Simulation summary

Formula  Space group  System  experiment  Method  Remark  Result
CsO3Cl  Pmn2_1, No. 31  -  CsO3Cl (R3m): volume 19.67 Å³/atom (298 K, diffraction)  GGA-PBEsol  -  V/N 18.5 Å³/atom
FeMnTe2  P-3m1, No. 164  (10-10) slab, slab thickness = 14.1 Å  -  GGA-PBEsol  doubtful  D(E) averaged from about 0.2 eV below to about 0.2 eV above E_F 0.735 states/eV per atom; spin polarization near the Fermi level -9.54 %
cubic TiBaO3  -  -  -  r2SCAN meta-GGA  doubtful  reciprocal of the direction-averaged inverse hole effective mass 1.117 m_0
BiSbSeTe2  R3m, No. 160  two-dimensional structure, 1-layer slab  -  DFT-LDA  doubtful  ionization energy 5.35 eV
B6C3SeS2  -  Sb_S in a sheet, 1 out of 6  -  GGA-PBEsol  doubtful: the moment doesn't fit the electron count, so bands are partly filled on this k-mesh  net spin magnetic moment per cell 0.556 Bohr magnetons; largest local magnetic moment (spin contribution) 0.086 Bohr magnetons
wurtzite InN  P63mc  -  -  r2SCAN meta-GGA  -  highest Gamma-point phonon wavenumber of the calculated cell 573.4 1/cm
AgLiF2  I-42d, No. 122  -  -  GGA-PBE  -  formation enthalpy -1.94 eV per atom
Ti2NO  R-3m, No. 166  (11-20) slab, slab thickness = 7.5 Å  -  GGA-PBEsol  -  surface energy 2.59 J/m2
NbScP2Br2  Pm, No. 6  two-dimensional structure, 2-layer slab  -  PBE+D3(BJ)  -  cleavage energy E_cl 0.43 J/m2
NiFeV6  Pm-3, No. 200  Cr_Fe, 1 out of 4  -  revTPSS  -  D(E) averaged from about 0.4 eV below to about 0.4 eV above E_F 1.034 states/eV per atom
ordered Sn0.75Ge0.25O2  Immm, No. 71  Bi_Sn (site 2 of 2), 1 out of 6  -  PBE+D3(BJ)  doubtful: it includes the strain energy of another functional's geometry  ΔE_sub 2.81 eV
ordered InSe0.75S0.25  Pm, No. 6  two-dimensional structure, 1-layer slab  -  r²SCAN+rVV10  -  calculated smallest valence-to-conduction band gap at the same k-point 2.144 eV
ordered Mg0.2Zn0.8O  R3m, No. 160  Ga_Zn (site 4 of 4), doped with 25% gallium  -  GGA-PBE  -  unit-cell edge length a 3.305 Å; unit cell dimension c 40.03 Å; average of the 4 shortest interatomic distances from the doping site 1.995 Å; relative change in volume per atom 2.680 %
Al3GaIn5Sb3As6  P31m, No. 157  -  -  PBE+D3(BJ)  doubtful: it includes the strain energy of another functional's geometry  mixing enthalpy with respect to P3m1 Ga2AlSbAs2 and P3m1 In2AlSbAs2 -4.199 meV per atom
rhombohedral BN  -  two-dimensional structure, 1-layer slab  BN (hexagonal layered, P63/mmc): smallest direct gap 6.36 eV (film, 300 K, photocurrent excitation spectroscopy)  DFT-LDA  -  calculated smallest valence-to-conduction band gap at the same k-point 4.542 eV
ordered Sc0.5In0.5N  C2/m, No. 12  -  -  GGA-PBE  -  reciprocal of the direction-averaged inverse hole effective mass 0.705 m_0
Ge5C  P-1, No. 2  V_C×, 24-atom supercell, Ge-rich conditions  -  WC  doubtful: it includes the strain energy of another functional's geometry  defect formation energy 1.11 eV
GaKF4  I-4m2, No. 119  (100) slab, slab thickness = 14.9 Å  -  LAK  -  electron affinity χ 3.62 eV
Li4SbVO6  C2  neutral O interstitial, 36-atom cell  -  GGA-PBE  -  net spin magnetic moment per cell 6 Bohr magnetons; largest local magnetic moment (spin contribution) 1.797 Bohr magnetons
Pb5SeTe4  R-3m  -  -  GGA-PBE  doubtful: it includes the strain energy of another functional's geometry  formation enthalpy -0.45 eV per atom
ordered Ga0.5Al0.5Sb  Cm, No. 8  -  -  r2SCAN meta-GGA  -  D(E) averaged from about 0.2 eV below to about 0.2 eV above E_F 0.378 states/eV per atom; average v_F 9.488 10⁵ m/s
NbCrP  Pnma  Zr substituting for Nb, 25% Zr  -  revPBE  doubtful: the cell's symmetry or starting geometry may have kept it from a lower structure  D(E) averaged from about 0.4 eV below to about 0.4 eV above E_F 0.791 states/eV per atom; spin polarization near the Fermi level 24.63 %; net spin magnetic moment per cell 5.459 Bohr magnetons; largest local magnetic moment (spin contribution) 1.327 Bohr magnetons
ordered Ta0.5Nb0.5PtS0.5Se3.5  Pm, No. 6  -  -  MACE-MPA-0 (machine-learned potential)  doubtful: it includes the strain energy of another functional's geometry  mixing enthalpy with respect to Pm Ta2Pt2SSe7 and Pm Nb2Pt2SSe7 0.298 meV per atom
GaP  C2/m, No. 12  -  GaP (zincblende, F-43m): density 4.129 g/cm³  GGA-PBEsol  -  unit-cell edge length a 6.632 Å; b-axis length 3.829 Å; unit cell dimension c 6.731 Å; crystal density 4.142 g/cm^3; nearest-neighbor distance averaged over all atoms 2.287 Å; mean nearest-neighbour (NN) distance of phosphorus for a coordination number of 4 2.328 Å